LDA gives titanium disulfide (space group #164) (+3% biaxial strain in the (0001) plane, other dimensions held) a lowest ω_opt(Γ) (< 0 if imaginary) of 149.9 cm⁻¹.

r2SCAN+rVV10 gives cubic barium fluoride (remark: without LO-TO splitting) a highest phonon wavenumber at q = 0 (without LO–TO splitting) of 258 cm⁻¹. In the lab, BaF2 (Fm-3m) shows a highest zone-centre phonon of 240.9 cm⁻¹ (fluorite, single crystal, 300 K, Raman spectroscopy).

MACE-MPA-0 (machine-learned potential) gives Ti2ScAlO6 (titanium scandium aluminum oxide) (space group #123) a formation energy of -2.3 eV per atom.

RPBE gives BNi6Si2 (space group #189) a D(E) averaged from about 0.2 eV below to about 0.2 eV above EF of 0.442 states/eV per atom.

r²SCAN gives Al2PSb (space group #160) (-1.6% biaxial strain in the (0001) plane) a theoretical E_gap of 0.6 eV.

PBE0 gives Hg2Mg2SeTe3 (space group #25) a theoretical minimum direct band gap of 1.840 eV.

r²SCAN predicts that tungsten trioxide (space group #63) (remark: doubtful: it includes the strain energy of another functional's geometry) has a formation energy of -2.3 eV per atom. Measurements on WO3 (P21/c) find a formation enthalpy of -200.84 kcal/mol (298 K, yellow form).

PET-OMat-S+D3(BJ) (machine-learned potential) gives As2GaIn4Sb3 (space group #8) a lowest ω_opt(Γ) (< 0 if imaginary) of 34.24 cm⁻¹.

PBEsol predicts that Ag2In4LiNaS8 (space group #5) (+1.5% biaxial strain in the (001) plane) has an orientationally averaged effective hole mass (harmonic average) of 0.519 m_0, a strain energy per atom of 2.329 meV per atom and an average of the two in-plane principal stresses (tension taken as positive) of 1.037 GPa.

LDA predicts that TiNbRu2 intermetallic (space group #123) has a D(E) averaged from about 0.2 eV below to about 0.2 eV above EF of 0.809 states/eV per atom and a mean carrier speed at the Fermi energy of 3.360 10⁵ m/s.

SevenNet-l3i5 (machine-learned potential) predicts that SeTe3Zn4 (space group #221) has a volume of 23 A^3/atom.

PBE gives Hf3Ru3BiAs2 (hafnium ruthenium bismuth arsenide) (space group #143) (remark: doubtful: it includes the strain energy of another functional's geometry) a formation energy of -0.4 eV per atom.